DFT results

At the DFT (r2SCAN) level, rhombohedral SbAlPAs [R3m] shows an atomic volume of 27 Å3/atom.
At the DFT-PBEsol level, a 2D sheet of Ti$_{2}$SSe$_{3}$ (+1.5% uniaxial strain in its plane, at right angles to a shortest lattice vector) shows an electron work function of 5.4 eV.
At the PET-OMAD-S (machine-learned potential) level, tetragonal CuGaSeTe [P4/mmm] shows an atomic volume of 20 Å3/atom.
At the PET-OMAD-S (machine-learned potential) level, wurtzite SiGe shows a lowest optical phonon frequency at Γ (imaginary shown as negative) of 67.81 cm-1.
At the r²SCAN+rVV10 level, monoclinic LiNbO$_{3}$ [C2/m] (+1% uniaxial strain along [010], other dimensions held) shows an E$_{strained}$ − E$_{unstrained}$ of 0.795 meV/atom and a uniaxial normal stress (compression negative) of 2.163 GPa.
According to DFT (LDA), hexagonal PdNiSi [P$\bar{6}$2m] has an atomic volume of 12 Å3/atom.
According to rSCAN, GaBP2 [R3m] (-1% uniaxial strain along [0001]) has a computed E$_{gap}$ of 0.8 eV.
At the DFT-PBE level, cubic perovskite PbHfO$_{3}$ shows an atomic volume of 14 Å3/atom. Experiment gives PbHfO3 (Pbam) a volume of 14.10 Å³/atom (100 K, diffraction).
According to DFT-PBE, trigonal LaYSc$_{2}$O$_{6}$ [P$\bar{3}$m1] (+1% biaxial strain in the (10-10) plane) has a cell length c of 12.52 Å, a mass per unit volume of 4.685 g/cm^3, an average nearest-neighbor distance ⟨d$_{NN}$⟩ of 2.135 Å, a shortest bond length from La to its first coordination sphere of 2.403 Å, a longest La–X distance (X = first-shell neighbor) of 2.413 Å and a perpendicular strain ε$_{⊥}$ along the (10$\bar{1}$0) normal of -0.971 %.
At the DFT (r2SCAN) level, Ti$_{2}$CSn MAX phase (+2.25% shear strain between [11-20] and [1-100]) shows an E$_{strained}$ − E$_{unstrained}$ of 2.174 meV/atom and a σ$_{shear}$ of 2.120 GPa.
According to SevenNet-0 (machine-learned potential), orthorhombic Ga$_{4}$P$_{2}$AsSb [Amm2] has an atomic volume of 23 Å3/atom.
At the MACE-MPA-0 (machine-learned potential) level, orthorhombic HfWO$_{5}$ [Pmn2$_{1}$] shows a Hill shear modulus of 66.93 GPa, an E$_{VRH}$ of 177.8 GPa, a ν (Hill average) of 0.329, a v$_{L}$ (polycrystal) of 6.066 km s⁻¹, a transverse sound velocity v$_{t}$ of the polycrystalline aggregate of 3.066 km s⁻¹ and a Debye temperature from elastic constants of 417.4 K.
According to PBE+D3(BJ), NiVS4 [P-6m2] has an E$_{form}$ of -0.6 eV/atom.
According to DFT-PBEsol, B2 CoFe [Pm-3m] has a near-Fermi-level density of states (DOS, window half-width ≈ 0.2 eV) of 0.761 states/eV per atom, a mean Fermi velocity ⟨v$_{F}$⟩ of 3.691 10⁵ m/s, a spin polarization P close to the Fermi level of -58.29 %, a maximum spin magnetic moment on a single atom of 2.722 Bohr magnetons and a relative energy vs. the C2/m polymorph of -37.90 meV/atom. As measured, it has an ordered moment of 2.9 μB (for Fe, ordered alloy, neutron diffraction and magnetometer).
According to PBE+U, A-site-ordered perovskite CaCu$_{3}$Cr$_{4}$O$_{12}$ has a computed k-mesh bandgap (can be wider than the actual bandgap, values under 0.1 eV given as 0) of 0.00 eV.
At the DFT (r2SCAN) level, orthorhombic WMo [Cmmm] shows an atomic volume of 16 Å3/atom.
According to TPSS, tetragonal Co$_{2}$PtNi$_{9}$ [P4/mmm] has a net magnetic moment μ of 0.8 Bohr magnetons per atom.
According to PET-OMat-S (machine-learned potential), trigonal W$_{3}$MoS$_{7}$Se [P3m1] (remark: doubtful: it includes the strain energy of another functional's geometry) has an E$_{form}$ of -0.8 eV/atom.
At the DFT (LDA) level, cubic BaSrFeBiO$_{6}$ [F$\bar{4}$3m] (+1.2% biaxial strain in the (001) plane) (remark: not the ground state) shows a maximum spin magnetic moment on a single atom of 2.480 Bohr magnetons.
At the PBE+rVV10L level, trigonal Cd$_{5}$ZnS$_{3}$Se$_{3}$ [P3m1] (remark: doubtful: it includes the strain energy of another functional's geometry) shows an E$_{form}$ of -0.6 eV/atom.
According to DFT (r2SCAN), trigonal HfMoN$_{2}$ [P$\bar{3}$m1] has an atomic volume of 11 Å3/atom.
At the DFT-PBEsol level, Si2GeC [P-4m2] (+1.6% uniaxial strain along [110], other dimensions held) shows a computed E$_{gap}$ of 0.0 eV.
According to WC, monoclinic SnCdGe$_{2}$N$_{4}$ [Cm] (on the lattice of SnZnGe2N4) has a computed E$_{gap}$ of 0.2 eV.
According to DFT-PBEsol, rhombohedral Ti$_{2}$Mo$_{2}$C$_{3}$ [R3m] (-1% biaxial strain in the (0001) plane) has a perpendicular strain ε$_{⊥}$ along the (0001) normal of 0.609 %.
According to GW (G0W0@PBE), KTaO3 [Pm-3m] has a computed direct band gap of 3.886 eV. In the lab, it shows a smallest direct gap of 4.35 eV (single crystal, spectroscopic ellipsometry).
At the DFT-PBE level, face-centered cubic Ni (-1% biaxial strain in the (111) plane) shows an atomic volume of 11 Å3/atom. Measurements on unstrained Ni (Fm-3m) find a volume of 10.94 Å³/atom (diffraction).
According to DFT-PBEsol, rhombohedral CaZnO$_{2}$ [R$\bar{3}$m] has an atomic volume of 11 Å3/atom.
According to PBE0@PBE, ZrCl4 [P2/c] has a computed E$_{gap}$ of 5.9 eV.
At the DFT-PBEsol level, cubic RhCo [Pm$\bar{3}$m] (remark: doubtful: it includes the strain energy of another functional's geometry) shows a relative energy vs. the P$\bar{6}$m2 polymorph of 145.4 meV/atom.
At the SevenNet-l3i5 (machine-learned potential) level, rhombohedral MoTaCSi [R3m] shows an atomic volume of 14 Å3/atom.
According to GFN1-xTB (tight binding), face-centered cubic Pd has an atomic volume of 16 Å3/atom. Experimentally, Pd (Fm-3m) has a volume of 14.75 Å³/atom (diffraction).
According to DFT-PBEsol, orthorhombic FeGe$_{2}$ [Fmmm] (-1% biaxial strain in the (110) plane) (remark: doubtful: the run may have ended in a false, metastable or unconverged electronic or spin state) has a near-Fermi-level density of states (DOS, window half-width ≈ 0.4 eV) of 0.457 states/eV per atom and a maximum spin magnetic moment on a single atom of 1.244 Bohr magnetons. Experimentally, unstrained FeGe2 (I4/mcm) has an ordered moment of 1.2 μB (for Fe).